Simulation summary

* Au2Sn3 (Pnma): r²SCAN+rVV10 volumetric mass density 10.37 g cm⁻³, energy above the lowest-energy combination of other phases -7 meV per atom, cohesive energy of the solid 3.73 eV per atom, N(EF) 0.32 per eV per atom
* CrOs3 (P63/mmc): r2SCAN net magnetization 0.00 μB/atom
* trirutile Ta2VO6, neutral Vac_O: r2SCAN change in total supercell magnetisation on introducing a vacancy 0.00 Bohr magnetons
* SrMgSn (Pnma), (101) surface: RPBE adsorption energy of atomic hydrogen at the GGA-RPBE level -0.66 eV, adsorption energy of atomic sulfur at the GGA-RPBE level -2.52 eV, RPBE adsorption energy difference E_ads(H) − E_ads(S) 1.86 eV
* Y3ZrO6 (R-3): r²SCAN+rVV10 net magnetization 0.00 μB/atom
* Na2HgSnTe4 (I-4): r²SCAN+rVV10 calculated bandgap 1.27 eV
* cubic double perovskite barium zinc tungstate: r²SCAN+rVV10 K0 149 GPa
* YZr5N4 (C2/m): r²SCANh volumetric mass density 6.62 g cm⁻³, energy above the lowest-energy combination of other phases 79 meV per atom
* AgIn3P2Te2 (P-4m2): r²SCAN+rVV10 volumetric mass density 5.47 g cm⁻³, energy above the lowest-energy combination of other phases 25 meV per atom, cohesive energy of the solid 3.22 eV per atom
* SrAg2 (Imma): r²SCAN+rVV10 atomic volume 24.9 Å3/atom; vs experimental value: volume = 25.57 Å³/atom (diffraction)
* Ta2Nb5Co6 (R-3m), titanium dissolved at low concentration: r2SCAN heat of solution of titanium on the niobium sublattice -0.51 eV, enthalpy of solution of Ti substituting for Nb at the solubility limit 0.08 eV, change in supercell volume on replacing one niobium atom with titanium -3.0 Å³
* monoclinic TaS3 (P21/m): r²SCAN+rVV10 surface energy of the most stable facet and termination 0.20 J/m2, WF of the most easily formed facet in its most stable termination 4.87 eV